Simulation summary

* Ga5AlP6 (Cm), -2% biaxial strain in the (001) plane: GFN1-xTB (tight binding) average volume per atom 22 Å3/atom
* GaP: SevenNet-0+D3(BJ) (machine-learned potential) average volume per atom 20 Å3/atom; vs expt.: volume = 20.24 Å³/atom (diffraction)
* BaMnAu₂ (P4/mmm), -1% isotropic strain within the (110) plane: PBEsol average volume per atom 22 Å3/atom
* WZ InAs: PBEsol average volume per atom 28 Å3/atom; vs expt.: InAs (F-43m): volume = 27.79 Å³/atom (diffraction)
* ordered In₀.₂₅Ga₀.₇₅N (P3m1): PBEsol average volume per atom 12 Å3/atom
* PbSi2C3 (I-4m2): LDA average volume per atom 12 Å3/atom
* SrZnO2 (P4/mmm): PBE average volume per atom 14 Å3/atom; vs expt.: SrZnO2 (Pnma): volume = 13.90 Å³/atom (diffraction)
* Zr2TaNbN4 (Pmm2), +2% biaxial strain in the (001) plane: PET-MAD-S 1.6 (machine-learned potential) average volume per atom 12 Å3/atom
* Sr₂PtWO₆ (I4/m): MACE-MPA-0 (machine-learned potential) average volume per atom 14 Å3/atom
* ordered WSe₁.₇₅Te₀.₂₅ (P3m1), -1.5% isotropic strain within the (0001) plane: SevenNet-0+D3(BJ) (machine-learned potential) average volume per atom 20 Å3/atom
* O3-NaCoO₂ (R3̄m), under uniaxial strain of +0.8% in the [11̄00] direction: vdW-DF2 average volume per atom 10 Å3/atom
* wurtzite GaN (P63mc), +0.75% biaxial strain in the (0001) plane: GFN1-xTB (tight binding) average volume per atom 13 Å3/atom; vs expt.: unstrained GaN (P63mc): volume = 11.52 Å³/atom (diffraction)
* Zn2SSe (P-4m2), +2.25% biaxial strain in the (001) plane: r2SCAN average volume per atom 21 Å3/atom
* Y₂LuScO₆ (R3), R3 atomic arrangement with 23% mixed pairs: PBE average volume per atom 14 Å3/atom
* ordered Sn₀.₅Ge₀.₅Te (P4/mmm): PBEsol average volume per atom 28 Å3/atom
* Ge₂Sb₂Se₅ (Cm): PET-MAD-S 1.6 (machine-learned potential) average volume per atom 27 Å3/atom
* RuSn2 (I4/mcm): PET-OMat-S (machine-learned potential) average volume per atom 20 Å3/atom; vs expt.: volume = 19.37 Å³/atom (diffraction)
* W₂MoGe₂Si₄ (Cm), under uniaxial strain of -4.5% in the [010] direction: PBEsol average volume per atom 14 Å3/atom
* Sr2TaSnO6 (P4/mmm): PBE average volume per atom 14 Å3/atom
* orthorhombic LaTiO₃ (Pnma), -0.75% isotropic strain within the (001) plane: PET-OMat-S (machine-learned potential) average volume per atom 13 Å3/atom; vs expt.: unstrained LaTiO3 (Pnma): volume = 12.52 Å³/atom (diffraction)
* YSc₂GaN₄ (Cm): PBEsol average volume per atom 12 Å3/atom
* sinoite (Si₂N₂O): PET-MAD-S 1.6 (machine-learned potential) average volume per atom 12 Å3/atom; vs expt.: volume = 11.82 Å³/atom (diffraction)
* InGa₅As₅Sb (P3m1): LDA average volume per atom 24 Å3/atom
* PdCu7In4 (P-3m1): r2SCAN average volume per atom 15 Å3/atom